Calculated properties

MACE-MPA-0 (machine-learned potential) gives monoclinic Nb3Co3Ni5 (Cm, monoclinic) a volume of 12.7 Å³/atom.

DFT-PBEsol predicts that elpasolite cesium silver indium chloride has a volume of 27.9 Å³/atom. In experiments on Cs2AgInCl6 (Fm-3m), the volume is 28.68 Å³/atom (213 K, diffraction).

DFT (LDA) predicts that orthorhombic platinum silicide (Pnma, orthorhombic) has a volume of 14.8 Å³/atom. As measured, PtSi (Pnma) has a volume of 14.79 Å³/atom (diffraction).

DFT-PBE gives monoclinic ordered Ga0.25Al0.75N (Cm, monoclinic) a volume of 10.9 Å³/atom.

DFT-PBEsol gives monoclinic ordered Mg0.25Cd0.25Zn0.5Se0.75S0.25 (Cm, monoclinic) a volume of 23.8 Å³/atom.

DFT (LDA) gives trigonal ordered InSe0.5S0.5 (P-3m1, trigonal) a volume of 27.0 Å³/atom.

DFT-PBE gives triclinic TaVNb2O10 (P1, triclinic) a volume of 13.8 Å³/atom.

DFT-PBE gives rock-salt lanthanum arsenide a volume of 29.7 Å³/atom. When it is measured, the volume is 28.72 Å³/atom (diffraction).

DFT-PBE gives orthorhombic ordered Cd0.4Zn0.6O (Imm2, orthorhombic) a volume of 14.0 Å³/atom.

rigid-ion Morse (force field) predicts that orthorhombic ordered Sn0.5Si0.25Ge0.25O2 (Immm, orthorhombic) has a volume of 10.4 Å³/atom.

MACE-MPA-0 (machine-learned potential) predicts that monoclinic In5GaN6 (Cm, monoclinic) has a volume of 15.3 Å³/atom.

DFT-PBEsol predicts that Rb2Sn2Cl5Br (Cmmm) has a volume of 34.1 Å³/atom.

DFT-PBEsol predicts that CuSn4 (Ccce) has a volume of 23.2 Å³/atom.

MACE-MPA-0 (machine-learned potential) gives monoclinic Zn6Se3TeS2 (P2, monoclinic) a volume of 21.3 Å³/atom.

DFT-PBE predicts that β-manganese monoboride has a volume of 8.3 Å³/atom. Measurements on it find a volume of 8.59 Å³/atom (300 K, diffraction).

PET-OMAD-S (machine-learned potential) gives ZrTiNb (P-6m2) a volume of 18.6 Å³/atom.

PET-OMat-S (machine-learned potential) gives rhombohedral Pb3CdS4 (R-3m, rhombohedral) a volume of 25.4 Å³/atom.

EAM (force field) gives FeSi-type PtAl a volume of 15.3 Å³/atom.

DFT-r2SCAN gives PbGeSi6C6Sn2 (Pm) a volume of 15.7 Å³/atom.

DFT-PBEsol predicts that Hf2VCN2 (Imm2) (remark: not the ground state; doubtful) has a volume of 10.8 Å³/atom.

DFT-PBEsol predicts that tetragonal silver thiogallate has a volume of 20.9 Å³/atom. Experimentally, AgGaS2 (I-42d) has a volume of 21.30 Å³/atom (diffraction).

PET-OMat-S (machine-learned potential) gives orthorhombic Ga (gallium) (Cmce, orthorhombic) a volume of 20.3 Å³/atom. In the lab, it shows a volume of 19.47 Å³/atom (diffraction).

DFT-PBEsol gives orthorhombic CoCuAl2 (Pmn2_1, orthorhombic) a volume of 12.2 Å³/atom.

DFT (LDA) predicts that cubic ZnRh2O4 (zinc rhodium oxide) (Fd-3m, cubic) has a volume of 10.7 Å³/atom. Measurements on it find a volume of 11.12 Å³/atom (diffraction).